LiI (Fm$\bar{3}$m, #225) / r²SCAN (remark: without LO-TO splitting) / maximum zone-center phonon frequency (no LO-TO splitting): 133 cm⁻¹ [experimental value: LiI (Fm-3m): highest zone-centre phonon = 144 cm⁻¹ (film, far-infrared transmission)]
Ag$_{3}$AsO$_{4}$ (P$\bar{4}$3n, #218), on the lattice of Ag3PO4 / r²SCAN (remark: without LO-TO splitting) / maximum zone-center phonon frequency (no LO-TO splitting): 809 cm⁻¹
CsCl-type ScRu, +1.5% uniaxial strain along [110] / SevenNet-l3i5 (machine-learned potential) (remark: without LO-TO splitting) / maximum zone-center phonon frequency (no LO-TO splitting): 185 cm⁻¹
K$_{4}$SbTaO$_{6}$ (P3, #143), -4.5% uniaxial strain along [0001] / SevenNet-l3i5+D3(BJ) (machine-learned potential) (remark: without LO-TO splitting) / maximum zone-center phonon frequency (no LO-TO splitting): 786 cm⁻¹
CaCl$_{2}$ (R$\bar{3}$m, #166), on the lattice of CdCl2 / r2SCAN+D3(BJ)-ATM (remark: without LO-TO splitting) / maximum zone-center phonon frequency (no LO-TO splitting): 295 cm⁻¹
rock-salt YAs / GGA-PBE (remark: without LO-TO splitting) / maximum zone-center phonon frequency (no LO-TO splitting): 177 cm⁻¹
α-quartz SiO2 (P3221), +2.4% biaxial strain in the (0001) plane / GGA-PBEsol (remark: without LO-TO splitting) / maximum zone-center phonon frequency (no LO-TO splitting): 1148 cm⁻¹ [experimental value: unstrained SiO2 (P3221): highest zone-centre phonon = 1157 cm⁻¹ (1.5 K, infrared reflectivity fit)]
CdHg$_{3}$STe$_{3}$ (Pmm2, #25), +2.25% uniaxial strain along [100] / GGA-PBE (remark: without LO-TO splitting) / maximum zone-center phonon frequency (no LO-TO splitting): 215 cm⁻¹
trigonal Se (P3$_{2}$21, #154) / GGA-PBE (remark: without LO-TO splitting) / maximum zone-center phonon frequency (no LO-TO splitting): 228 cm⁻¹ [experimental value: highest zone-centre phonon = 237 cm⁻¹ (trigonal, A1 Raman)]
β-PtO2 (Pnnm), +1.2% biaxial strain in the (001) plane / GGA-PBE (remark: without LO-TO splitting) / maximum zone-center phonon frequency (no LO-TO splitting): 650 cm⁻¹ [experimental value: unstrained PtO2 (α, P-3m1): highest zone-centre phonon = 560 cm⁻¹ (Eg, highest of Raman-active modes only, Raman scattering)]
WC-type MoP, -3% biaxial strain in the (10-10) plane, other dimensions held / PET-OMAD-S (machine-learned potential) (remark: without LO-TO splitting) / maximum zone-center phonon frequency (no LO-TO splitting): 453 cm⁻¹ [experimental value: unstrained MoP (P-6m2): highest zone-centre phonon = 409 cm⁻¹ (single crystal, Raman at room temperature)]
ferroelectric LiNbO3 (R3c), -1.5% uniaxial strain along [11-20] / PET-OMAD-S (machine-learned potential) (remark: without LO-TO splitting) / maximum zone-center phonon frequency (no LO-TO splitting): 866 cm⁻¹ [experimental value: unstrained LiNbO3 (R-3): highest zone-centre phonon = 738 cm⁻¹ (powder, Raman scattering)]
ZnSn (I$\bar{4}$m2, #119) / optB88-vdW (remark: without LO-TO splitting) / maximum zone-center phonon frequency (no LO-TO splitting): 148 cm⁻¹
AlGaN$_{2}$ (P3m1, #156) / GGA-PBE (remark: without LO-TO splitting) / maximum zone-center phonon frequency (no LO-TO splitting): 685 cm⁻¹
InGa$_{2}$As$_{3}$ (P3m1, #156) / LDA (remark: without LO-TO splitting) / maximum zone-center phonon frequency (no LO-TO splitting): 263 cm⁻¹
PtNiSn$_{2}$ (P$\bar{3}$m1, #164) / PET-OMat-S (machine-learned potential) (remark: without LO-TO splitting) / maximum zone-center phonon frequency (no LO-TO splitting): 226 cm⁻¹
GaSb-I / vdW-DF-cx (remark: without LO-TO splitting) / maximum zone-center phonon frequency (no LO-TO splitting): 224 cm⁻¹ [experimental value: highest zone-centre phonon = 225.6 cm⁻¹ (zinc blende, Raman scattering)]
2H-SiC, +0.75% biaxial strain in the (0001) plane / PET-OMat-S (machine-learned potential) (remark: without LO-TO splitting) / maximum zone-center phonon frequency (no LO-TO splitting): 798 cm⁻¹ [experimental value: unstrained SiC (3C (zinc blende), F-43m): highest zone-centre phonon = 797.5 cm⁻¹ (292 K, FTIR reflectance)]
CaC2-I (I4/mmm) / GGA-PBE (remark: without LO-TO splitting) / maximum zone-center phonon frequency (no LO-TO splitting): 1861 cm⁻¹ [experimental value: highest zone-centre phonon = 1860 cm⁻¹ (powder)]
SnGeO4 (Cmmm), -1.5% uniaxial strain along [010] / GGA-PBE (remark: without LO-TO splitting) / maximum zone-center phonon frequency (no LO-TO splitting): 764 cm⁻¹
BN (Fmm2, #42) / LDA (remark: without LO-TO splitting) / maximum zone-center phonon frequency (no LO-TO splitting): 1419 cm⁻¹ [experimental value: BN (hexagonal, AA' stacking, P63/mmc): highest zone-centre phonon = 1366 cm⁻¹ (Raman spectroscopy)]
ZrTiS$_{2}$Se$_{2}$ (P3m1, #156), -1.5% biaxial strain in the (0001) plane / MACE-MPA-0+D3(BJ) (machine-learned potential) (remark: without LO-TO splitting) / maximum zone-center phonon frequency (no LO-TO splitting): 332 cm⁻¹
NbN (Fm-3m), at 12 GPa / r²SCAN (remark: without LO-TO splitting) / maximum zone-center phonon frequency (no LO-TO splitting): 428 cm⁻¹
Ni$_{8}$CN (P4/mmm, #123) / MACE-MPA-0 (machine-learned potential) (remark: without LO-TO splitting) / maximum zone-center phonon frequency (no LO-TO splitting): 597 cm⁻¹
HfSiC2 (P3m1) / r²SCAN (remark: without LO-TO splitting) / maximum zone-center phonon frequency (no LO-TO splitting): 868 cm⁻¹
PtGe$_{3}$Se$_{2}$Te$_{2}$ (C2/m, #12) / MACE-MPA-0 (machine-learned potential) (remark: without LO-TO splitting) / maximum zone-center phonon frequency (no LO-TO splitting): 157 cm⁻¹
ZrCo$_{2}$ (Fd$\bar{3}$m, #227) / EAM (force field) (remark: without LO-TO splitting) / maximum zone-center phonon frequency (no LO-TO splitting): 378 cm⁻¹
Pd$_{3}$Fe (Pm$\bar{3}$m, #221), on the lattice of Ni3Fe / EAM (force field) (remark: without LO-TO splitting) / maximum zone-center phonon frequency (no LO-TO splitting): 362 cm⁻¹
YSc$_{3}$AlN$_{5}$ (Cm, #8) / PET-OMAD-S (machine-learned potential) (remark: without LO-TO splitting) / maximum zone-center phonon frequency (no LO-TO splitting): 658 cm⁻¹
MnFe$_{2}$Co$_{2}$ (Fmmm, #69) / MEAM (force field) (remark: without LO-TO splitting) / maximum zone-center phonon frequency (no LO-TO splitting): 282 cm⁻¹
GeO$_{2}$ (P6$_{4}$22, #181), on the lattice of TiO2 / MACE-MPA-0 (machine-learned potential) (remark: without LO-TO splitting) / maximum zone-center phonon frequency (no LO-TO splitting): 789 cm⁻¹ [experimental value: unstrained GeO2 (rutile, P42/mnm): highest zone-centre phonon = 870 cm⁻¹ (single crystal, B2g, Raman)]
CaF2-type CoSi$_{2}$, +4.5% shear strain between [001] and [110] / PET-MAD-S 1.6 (machine-learned potential) (remark: without LO-TO splitting) / maximum zone-center phonon frequency (no LO-TO splitting): 322 cm⁻¹